Computed values

compound	symmetry	case	method	computed E<sub>g</sub> [eV]	measured
orthorhombic TiVO<sub>4</sub>	No. 20	(110)-oriented surface, 9.2 Å thick film	HSE06	1.76	-
orthorhombic ZnAlNO	No. 29	(100)-oriented surface, 13.7 Å thick film	GGA-PBEsol	1.73	-
hexagonal BaCa<sub>3</sub>Pd	No. 194	(10-10)-oriented surface, 21.1 Å thick film	r²SCAN	0.00	-
tetragonal CaHfV<sub>2</sub>O<sub>8</sub>	No. 119	-	GGA-PBEsol	2.53	-
orthorhombic ScPtGaAl	No. 36	(110)-oriented surface, 11.5 Å thick film	r²SCAN	0.00	-
cubic HfRhCuZn	No. 216	(110)-oriented surface, 4.4 Å thick film	HSE06	0.00	-
tetragonal TiMo<sub>2</sub>Ga<sub>2</sub>	No. 127	(100)-oriented surface, 10.0 Å thick film	r²SCAN+SOC	0.00	-
rhombohedral ordered SnS<sub>0.2</sub>Te<sub>0.8</sub>	No. 166	-	HSE06	0.00	-
tetragonal CaPt<sub>3</sub>P	No. 107	(100)-oriented surface, 8.0 Å thick film	HSEsol+SOC	0.00	bulk CaPt3P (antiperovskite-based tetragonal, P4/nmm): band gap = 0 eV (a metal, no gap)
orthorhombic CdHg<sub>2</sub>SeTe<sub>2</sub>	No. 44	(100)-oriented surface, 4.5 Å thick film	HISS+SOC	1.99	-
U2Ni2Sn	P4/mbm	(100) surface, 6.7 Å film	LDA	0.00	bulk U2Ni2Sn (P4/mbm): band gap = 0 eV (a metal, no gap)
monoclinic CoNi<sub>4</sub>Cu<sub>5</sub>	No. 12	(100)-oriented surface, 12.4 Å thick film	HISS	0.00	-
tetragonal Ba<sub>2</sub>RhPdGa	No. 129	(100)-oriented surface, 8.9 Å thick film	HSE12	0.00	-
trigonal MnCu<sub>3</sub>Al<sub>6</sub>	No. 156	(11-20)-oriented surface, 4.1 Å thick film	HSE12s	0.00	-
orthorhombic SnZrS<sub>3</sub>	No. 62	(010)-oriented surface, 7.4 Å thick film	HSE06	2.33	bulk SnZrS3 (Pnma): band gap = 1.16 eV (powder, optical measurement)
orthorhombic ordered Mg<sub>0.5</sub>Cd<sub>0.5</sub>S	No. 26	(110)-oriented surface, 14.1 Å thick film	HISS+SOC	3.70	-
Ta<sub>3</sub>W	-	slab model of the (110) surface, ~9 Å thick, outermost W replaced by Re	HSE06	0.00	-
Ag2TeS2Se	Cmc21	-	HISS	2.38	-
tetragonal AuZn<sub>4</sub>Ga	No. 123	(110)-oriented surface, 9.7 Å thick film	GGA-PBEsol	0.00	-
monoclinic Ag<sub>4</sub>Cu<sub>3</sub>	No. 12	-	HISS	0.00	-
alpha-CaAlF<sub>5</sub>	-	-	GGA-PBEsol	7.23	-
trigonal Y<sub>2</sub>ZrZn<sub>3</sub>	No. 164	(10-10)-oriented surface, 16.8 Å thick film	HSE06	0.00	-
In2HfSiO7	Cm	-	HISS	5.40	-
orthorhombic La<sub>2</sub>Y<sub>2</sub>PtCu<sub>3</sub>	No. 25	-	vdW-DF2	0.00	-